Calculated properties

GGA-PBE gives monoclinic Sc₃Al₂GaN₆ (No. 12) a static relative permittivity of 38.5. GGA-PBE predicts that monoclinic ordered Ge₁.₅Si₁.₅N₄ (No. 9) has an enthalpy of formation of -0.51 eV atom⁻¹. HSE03 predicts that the (11-20) surface of Tl3Br2I (P-6m2) (4.5 Å film) has an EA of 2.41 eV. PET-OMAD-S (machine-learned potential) gives rhombohedral ordered Ga₀.₂Al₀.₈P (No. 160) (remark: without LO-TO splitting) a top zone-centre optical mode of 466 cm-1. HSE06@PBE predicts that a thin (110)-oriented layer of magnesium oxide (thickness ~12 Å, Zn replacing the outermost Mg atoms) has an EA of 4.20 eV. r2SCAN+D3(BJ) gives a sheet of 1T-SnSe2 (P-3m1) (1 layer) an average electron effective mass of 0.32 m_0. vdW-DF-C09 predicts that a (001)-oriented surface of galena (lead sulfide) (8.9-Å-thick slab) has an EA of 3.57 eV. Experimentally, PbS (Fm-3m) has an electron affinity of 4.6 eV (300 K). GGA-PBEsol gives a sheet of rhombohedral Bi2Se3 (R-3m) (3 layers) a calculated VBM–CBM gap of 0.43 eV. In the lab, Bi2Se3 (tetradymite-type, 6 quintuple layers, R-3m) shows an optical gap of 0.5 eV (few layers, film, 6 layers, optical absorption). GGA-PBE gives orthorhombic Cd₂MnS₃ (No. 44) a hole eff. mass (directional harmonic avg.) of 0.274 m_0 and a largest single-site spin moment (m_max) of 4.649 Bohr magnetons. GGA-PBEsol gives Ge2Si (P3m1) a cell volume per atom of 21.9 Å^3/atom. PBE+D3(BJ) gives GaAlAsSb (P3m1) a cell volume per atom of 26.5 Å^3/atom. r²SCAN gives monoclinic Al₆P₃Sb₂As (No. 6) a ΔE_mix vs. Pm Al₂PAs and Pm Al₂PSb of 16.54 meV/atom.